GaIn2BN4 (Cm) (at 4 GPa) was studied in GGA-PBE, where its unit-cell parameter a equals 11.87 Å, its unit-cell parameter b equals 3.264 Å, its lattice constant c equals 5.522 Å, its density equals 6.330 g cm⁻³, its average nearest-neighbour interatomic distance equals 1.798 Å and its shortest center-to-vertex distance in the N coordination polyhedron equals 1.501 Å.
Within DFT-LDA, Co2NiSi2V (#26) ((001) biaxial strain, ε_∥ = +2.4%, ε_⊥ = 0) is found to have a density of states N(E) averaged over approximately E_F ± 0.4 eV of 0.997 states/eV per atom, a DOS spin polarization near E_F of 13.51 % and a largest local spin magnetic moment μ_spin of 1.118 Bohr magnetons.
ordered Sc0.5Al0.5N (#166) was studied in rVV10, where its enthalpy of formation equals -1.61 eV atom⁻¹.
Fe2O6PbSn (#225) was studied in GGA-PBEsol, where its density equals 8.062 g cm⁻³, its average nearest-neighbour interatomic distance equals 2.058 Å, its unit-cell parameter a equals 7.604 Å and its mean bond length between the Fe site and its 6 nearest neighbours equals 1.901 Å.
Within PBE+U, rutile-type cobalt fluoride (-1.2% biaxial strain parallel to (001)) is found to have a largest local spin magnetic moment μ_spin of 2.800 Bohr magnetons. In experiments on unstrained CoF2 (rutile, P42/mnm), the ordered moment is 2.57 μB (powder, for Co, neutron diffraction).
Within revPBE, CGeSiSn (#25) is found to have a density of states N(E) averaged over approximately E_F ± 0.2 eV of 0.365 states/eV per atom and a mean Fermi speed of 7.214 10⁵ m/s.
Within MACE-MPA-0 (machine-learned potential), Ba3Hf2ZrO9 (P-3m1) is found to have an enthalpy of formation of -3.48 eV atom⁻¹.
nickel (FM spin arrangement) was studied in r²SCAN, where its density of states N(E) averaged over approximately E_F ± 0.4 eV equals 1.192 states/eV per atom, its DOS spin polarization near E_F equals -75.85 % and its largest local spin magnetic moment μ_spin equals 0.744 Bohr magnetons. In the lab, Ni (Fm-3m) shows an ordered moment of 0.62 μB (for Ni, neutron scattering).
ordered Mg0.5Zn0.5HfO3 (#146) (+0.5% biaxial strain parallel to (11-20)) was studied in r²SCAN, where its unit-cell parameter a equals 5.272 Å, its lattice constant c equals 14.30 Å, its density equals 7.888 g cm⁻³, its average nearest-neighbour interatomic distance equals 2.021 Å, its shortest center-to-vertex distance in the O coordination polyhedron equals 2.009 Å and its longest O bond length in the first coordination shell equals 2.396 Å.
Nb6W (#69) was studied in PET-OMat-S (machine-learned potential), where its modulus of rigidity (Hill average) equals 24.39 GPa, its Hill-averaged Young's modulus equals 70.04 GPa, its ν_VRH equals 0.436, its polycrystalline longitudinal elastic wave velocity v_l equals 4.681 km s⁻¹, its transverse acoustic velocity v_T in polycrystalline form equals 1.578 km s⁻¹ and its Debye temperature Θ_D from the average sound velocity equals 204.1 K.
Within WC, ordered HfNbSi1.5Ge0.5 (#6) is found to have a density of states N(E) averaged over approximately E_F ± 0.2 eV of 0.502 states/eV per atom.
Within GGA-PBE, ordered KTa0.5Nb0.5O3 (#160) (-4.5% biaxial strain parallel to (11-20)) is found to have a calculated band gap of 2.18 eV. In the lab, unstrained KTa0.5Nb0.5O3 (alloy) shows a band gap of 3.6 eV.